First-principles data

According to DFT-PBEsol, ordered MgSe0.5Te0.5 in No. 160 has a lowest zone-center optical phonon frequency (negative if imaginary) of 44.06 1/cm. According to DFT-PBE, ScLaO3 in No. 10 has a hole effective mass (harmonic mean over directions) of 1.545 m0. According to PET-OMat-S (machine-learned potential), Heusler AlCu2Zr has a volume of 15.2 Å³ per atom. At the DFT-PBEsol level, NiVF in No. 160 (-2.25% biaxial strain in the (0001) plane) shows a volume of 10.5 Å³ per atom. At the GW (G0W0@PBE) level, GeSnO4 in P-4m2 shows a calculated band-gap energy of 1.58 eV. At the DFT-PBEsol level, Rh in No. 225 shows a B0 of 297 GPa. When it is measured, the bulk modulus is 270.4 GPa (300 K). According to DFT-PBE, a 2D sheet of Nb2CrS6 (remark: doubtful) has a density of states within about 0.2 eV of the Fermi energy of 0.275 states/eV per atom. According to DFT-PBE, In2NiCu2Ag3 in No. 38 has a density of states within about 0.2 eV of the Fermi energy of 0.365 states/eV per atom. At the DFT-PBE level, Zn2MgO3 in No. 146 (+2.4% biaxial strain in the (0001) plane) shows a calculated smallest direct gap of 1.644 eV. When Zn2MgO3 (alloy, P63mc) is measured, the band gap is 3.99 eV (film, optical transmission). According to DFT-PBEsol, NbTaNa2O6 in No. 123 has a mean electronic dielectric constant ε∞ of 5.719, a long-wavelength refractive index n∞ averaged over polarisation directions of 2.392 and a birefringence (ne − no) of -0.006. According to GFN1-xTB (tight binding), 2H-WSe2 in No. 194 (at 6 GPa) has a volume of 17.3 Å³ per atom. Measurements on WSe2 (P63/mmc) at ambient pressure find a volume of 20.26 Å³/atom (diffraction). At the DFT-PBEsol level, NbZrSrBaO6 in No. 216 (+1.6% biaxial strain in the (110) plane) shows a D_calc of 5.981 g cm⁻³, a mean nearest-neighbour distance of 2.196 Å, a distance from strontium to the closest atom in its first coordination shell of 2.861 Å, a distance from strontium to the furthest atom in its first coordination sphere of 2.965 Å and a perpendicular strain ε⊥ along the (110) normal of -1.257 %. According to PET-MAD-S 1.6 (machine-learned potential), ordered Ge0.2Si0.8C in No. 156 has a B0 of 203 GPa. According to LAK, TiFe in Pm-3m has a Fermi velocity averaged over the Fermi surface of 5.199 10⁵ m/s, a direction-averaged ωp of 3.156 eV and an orientation-averaged ρλ product of 27.89 10⁻¹⁶ Ω m². According to GW (G0W0@LDA), TiSiO4 in No. 65 has a calculated smallest direct gap of 2.785 eV. According to DFT-PBE, Ti7C2N5 in No. 12 (C2/m order with 48% unlike pairs) has a density of states within about 0.4 eV of the Fermi energy of 0.359 states/eV per atom and a ΔE relative to the C2/m ordered structure (52% unlike pairs) of 3.100 meV atom⁻¹. According to MACE-MPA-0 (machine-learned potential), CdI2-type ZrSe2 (remark: doubtful: it includes the strain energy of another functional's geometry) has a relative total energy (P21/c phase taken as zero) of -126.4 meV atom⁻¹. At the DFT-r2SCAN level, AlW2Mo3 in Pm (+2% biaxial strain in the (100) plane, other dimensions held) shows a mean nearest-neighbour distance of 2.731 Å, a distance from molybdenum to the closest atom in its first coordination shell of 2.722 Å and a distance from molybdenum to the furthest atom in its first coordination sphere of 3.309 Å. At the DFT-PBEsol level, SnCdMgGeO6 in No. 146 shows a formation energy of -1.83 eV per atom. At the MACE-MPA-0 (machine-learned potential) level, Co3RuSi8 in No. 12 (at 6 GPa) shows a volume of 13.1 Å³ per atom. At the LAK level, La2TaNbO8 in P2 (remark: doubtful: it includes the strain energy of another functional's geometry) shows a formation energy of -3.55 eV per atom. At the PET-OMat-S (machine-learned potential) level, In3P2As in C2221 shows a G_Hill of 29.26 GPa, a Hill-averaged Young's modulus of 74.34 GPa, a highest Γ-point phonon frequency of the simulation cell of 305.1 1/cm and a relative energy vs. I-4m2 ordering of -1.208 meV atom⁻¹. According to DFT-PBEsol, a 2D sheet of As4Se4BrClI2 (remark: doubtful: the k-points may have missed a band edge, or a crossing of bands) has a conduction-band effective mass of 0.42 m0. According to PBE+D3(BJ), InCuO2 in No. 99 has a density of states within about 0.2 eV of the Fermi energy of 0.297 states/eV per atom. At the LAK level, AlTiI6 in No. 146 shows a highest spin moment of any atom of 0.933 μ_B. According to DFT-HSE06, a 2D sheet of Fe2AsI (remark: doubtful: this k-mesh is coarse for a metal) has a work function of 5.26 eV. At the DFT (LDA) level, a 2D sheet of SnZnS2 shows a formation energy of -0.48 eV per atom. According to DFT-PBEsol, shandite (Pb2Ni3S2) (+2% biaxial strain in the (0001) plane) has a volume of 17.6 Å³ per atom. In the lab, unstrained Pb2Ni3S2 (R-3m) shows a volume of 17.51 Å³/atom (diffraction). According to DFT-PBE, Ge2Sc2Te5 in No. 164 has a calculated band-gap energy of 0.70 eV. According to BLYP, CuInH2O2 in No. 115 (at 6 GPa) has a volume of 10.9 Å³ per atom. According to DFT-PBE, AlN in No. 216 (+2% biaxial strain in the (111) plane) has a conduction-band effective mass of 0.38 m0. According to MACE-MPA-0 (machine-learned potential), GaSc3N in No. 221 has a formation energy of -1.19 eV per atom.